First-principles data

Crystal & Space group & System & Theory & Result & experiment \\
\hline
orthorhombic GaInAsSb & Pmm2 & -0.75% biaxial strain in the (001) plane & DFT-PBEsol & lowest zone-centre optic mode frequency (negative when imaginary) 46.23 1/cm & - \\
hexagonal-diamond Ge & P6_3/mmc & -0.75% uniaxial strain along [11-20] & DFT-PBEsol & atomic volume 23 Å^3/atom & unstrained Ge (Fd-3m): volume 22.64 Å³/atom (298 K, diffraction) \\
Nowotny–Juza ZnLiAs & - & - & GW (G0W0@PBE) & calculated VBM–CBM gap 1.4 eV & band gap 1.51 eV \\
hexagonal MoWV2S8 & P-6m2 & - & rev-vdW-DF2 & atomic volume 17 Å^3/atom & - \\
hexagonal Al3Hf3C5 & P6_3/mmc & +2% biaxial strain in the (10-10) plane & DFT-r2SCAN & near-Fermi-level density of states (DOS, window half-width ≈ 0.4 eV) 0.078 states/eV per atom; total energy per atom referenced to zero strain 13.27 meV/atom; mean in-plane normal stress in the tension-positive convention 8.779 GPa & - \\
orthorhombic NiCoFe2B2 & Fmm2 & - & DFT-PBE & total magnetic moment per atom 0.8 μB per atom & - \\
tetragonal Ni9Pt2Co & P4/mmm & - & PET-OMat-S (machine-learned potential) & atomic volume 12 Å^3/atom & - \\
LiMn2S4 & Fd-3m & -2.25% uniaxial strain along [110] & SevenNet-0 (machine-learned potential) & atomic volume 17 Å^3/atom & - \\